Compound; Symmetry; System; Functional; Remark; Result; lab value
trigonal SnAsTe; P-3m1, no. 164; -; r2SCAN+rVV10; -; heat of formation -0.07 eV per atom; -
tetragonal FeLaKO4; P4/nmm, no. 129; -; r2SCAN+U; -; heat of formation -2.37 eV per atom; -
monoclinic lutetium metaphosphate; Cc, no. 9; -; r2SCAN; -; calculated Eg^dir 6.39 eV; -
tetragonal Ir2BaB2; I4/mmm, no. 139; -; r2SCAN; -; heat of formation -0.60 eV per atom; -
monoclinic sodium hydrogen selenide; Cc, no. 9; -; an optimally tuned hybrid with spin-orbit coupling; -; calculated band-gap energy 5.63 eV; -
B3 magnesium sulfide; -; -; HSE06; -; calculated Eg^dir 4.59 eV; -
TiWB4; P6/mmm; -; PBE; -; atomic volume 8.7 A^3/atom; -
monoclinic Mn2GeO5; Cc, no. 9; -; r2SCAN+U+rVV10; -; "theoretical density 5.41 g/cm³; E_compound − E_competing phases 61 meV atom⁻¹"; -
tetragonal PtPd2Co2; P41212, no. 92; -; r2SCAN; -; "maximum magnetic moment on an individual atom 2.21 Bohr magnetons; spontaneous magnetization 0.90 T; absolute value of the spin polarization at EF 80 %; energy of the lowest non-ferromagnetic order relative to the ferromagnetic state 116 meV per magnetic atom"; -
TiNbV; P4/nmm; -; r2SCAN; -; atomic volume 16.6 A^3/atom; -
tetragonal Cr2MgK4F11; P4/mmm, no. 123; -; r2SCAN+U; -; heat of formation -3.17 eV per atom; -
monoclinic CdHg2Tl2Te4; Cc, no. 9; -; PBEsol; -; heat of formation -0.20 eV per atom; -
cubic SnTiSr2O6; Fm-3m, no. 225; -; r2SCANh; -; calculated band-gap energy 4.54 eV; -
monoclinic lead metavanadate; Cc, no. 9; ISPIN = 1; r2SCAN; -; heat of formation -2.26 eV per atom; PbV2O6 (Pnma): formation enthalpy = -1842 kJ/mol, or -2.121 eV/atom (room-temperature solution calorimetry)
double perovskite ReCdBa2O6; -; -; r2SCAN; -; heat of formation -2.34 eV per atom; -
rhombohedral TcVF6; R-3, no. 148; -; HSE06; -; atomic volume 14.8 A^3/atom; -
Tl2NiPdF6; P4/mmm; transition: Néel; r2SCAN linear response, Monte Carlo; -; linear-response Néel temperature TN 536 K; -
orthorhombic SnRuLa; Pnma, no. 62; -; r2SCAN; -; atomic volume 24.0 A^3/atom; -
orthorhombic TlLi2K4P3; Fmm2, no. 42; -; r2SCAN+rVV10; -; heat of formation -0.47 eV per atom; -
Lu2Mn7O10; Cmc21; -; r2SCAN+U; the magnetic order is undecided; total magnetic moment per atom 0.26 μB per atom; -
monoclinic CoNiBa2O5; C2, no. 5; -; a test of r2SCAN's magnetic order (no splitting calculated); -; average altermagnetic spin splitting (HSE06) 0.000 eV; -
orthorhombic MoUB4; Pbam, no. 55; -; r2SCAN; -; atomic volume 10.6 A^3/atom; -
tetragonal Th4O4Te3; I4/mmm, no. 139; ISPIN = 1; r2SCAN; -; "theoretical density 9.63 g/cm³; E_coh 6.71 eV per atom; DOS at EF 0.518 per eV per atom"; -
tetragonal ordered Cs0.6Na0.2Li0.2F; I4mm, no. 107; -; r2SCAN0; -; "calculated Eg^dir 9.13 eV; theoretical density 4.42 g/cm³; E_compound − E_competing phases 36 meV atom⁻¹"; -
cubic CdPt4Gd; F-43m, no. 216; -; r2SCAN; the magnetic order is undecided; "maximum magnetic moment on an individual atom 7.04 Bohr magnetons; spontaneous magnetization 0.00 T; absolute value of the spin polarization at EF 0.0 %; energy of the lowest non-ferromagnetic order relative to the ferromagnetic state -2 meV per magnetic atom"; -
tetragonal Os2TiZnBa4O12; P4/mmm, no. 123; -; r2SCAN; -; "maximum magnetic moment on an individual atom 1.16 Bohr magnetons; spontaneous magnetization 0.00 T; absolute value of the spin polarization at EF 100 %; energy of the lowest non-ferromagnetic order relative to the ferromagnetic state -67 meV per magnetic atom"; -
tetragonal CuSrSF; P4/nmm, no. 129; -; r2SCAN+rVV10; -; heat of formation -2.34 eV per atom; -
tetragonal Pd3Co; I4/mmm, no. 139; -; r2SCAN; -; atomic volume 14.3 A^3/atom; -
rhombohedral BiCs4O3I; R3m, no. 160; -; r2SCANh; -; calculated band-gap energy 2.93 eV; -
tetragonal MoSiN2; I-42d, no. 122; ISPIN = 1; r2SCANh; -; heat of formation -0.35 eV per atom; -
orthorhombic Fe2CsTeSe2; Cmcm, no. 63; -; r2SCANh; -; calculated band-gap energy 1.84 eV; -
rhombohedral TbK3Se3; R3m, no. 160; -; PBE; -; theoretical density 3.46 g/cm³; -